Computed values

As1 Ge1 Ni2 Y1 [I4mm, tetragonal] by r²SCAN -> volume 16 Å³ per atom
SrAg2S2 [I41/amd] by r²SCAN -> volume 24 Å³ per atom
Cd1 Se1 [R3m, rhombohedral] by optB88-vdW -> volume 30 Å³ per atom [lab value: Cd1 Se1 (P63mc): volume = 28.05 Å³/atom (diffraction)]
Ba2CaSnSe3S [Pm] by GGA-PBEsol -> volume 30 Å³ per atom
SnSi3Ge3C [Cm] by r2SCAN+SOC -> volume 20 Å³ per atom
Ca1 O6 Sc2 Zr1 [R3̄, rhombohedral] by BLYP -> volume 15 Å³ per atom
NbO [Pm-3m], -0.5% uniaxial strain along [111] by PET-MAD-S 1.6 (machine-learned potential) -> volume 13 Å³ per atom [lab value: unstrained NbO (Pm-3m): volume = 12.44 Å³/atom (diffraction)]
Ag1 Al2 Cl1 O3 [Cm, monoclinic] by SevenNet-0 (machine-learned potential) -> volume 15 Å³ per atom
Mo1 Ni5 [Cmmm, orthorhombic], external pressure of 4 GPa by HSE -> volume 11 Å³ per atom
Ga7P5Sb2 [R3m] by HISS -> volume 22 Å³ per atom
FeB-type TiSi [Pnma], +1% biaxial strain in the (001) plane by MACE-MPA-0 (machine-learned potential) -> volume 15 Å³ per atom
orthorhombic Cu₂GeSe₃ by BEEF-vdW -> volume 23 Å³ per atom [lab value: Cu2GeSe3 (Cc): volume = 21.48 Å³/atom (293 K, diffraction)]
As2 Br2 Hg3 [P1̄, triclinic] by LDA -> volume 28 Å³ per atom
ordered SrSe₀.₈Te₀.₂ [Immm, orthorhombic], +2.4% uniaxial deformation along [001] by GGA-PBEsol -> volume 31 Å³ per atom
TaVSn2 [I4mm], at 2 GPa by HSE -> volume 20 Å³ per atom
CaLa2AgAl3Ge2 [Amm2] by HSE -> volume 23 Å³ per atom
Al2 Ga2 N1 P3 [P3m1, trigonal] by SevenNet-0 (machine-learned potential) -> volume 19 Å³ per atom
Ca1 N2 [I4/mmm, tetragonal] by LDA -> volume 12 Å³ per atom
Ge1 Sb1 Sc2 [R3̄m, rhombohedral] by r2SCAN+rVV10 -> volume 23 Å³ per atom
ordered Ba₀.₅Ca₀.₅Si₂ [I4̄m2, tetragonal] by r2SCAN+SOC -> volume 23 Å³ per atom
Cl1 Na1 [P4₂/mnm, tetragonal] by MS1 -> volume 31 Å³ per atom [lab value: Cl1 Na1 (Fm-3m): volume = 22.43 Å³/atom (diffraction)]
As1 Au1 Te4 [C2/m, monoclinic] by HSE -> volume 26 Å³ per atom
Ba2Co2OSe2F2 [I4/mmm] by GGA-PBEsol -> volume 18 Å³ per atom
Pt2 Y1 Zn1 [P4/mmm, tetragonal] by LDA -> volume 17 Å³ per atom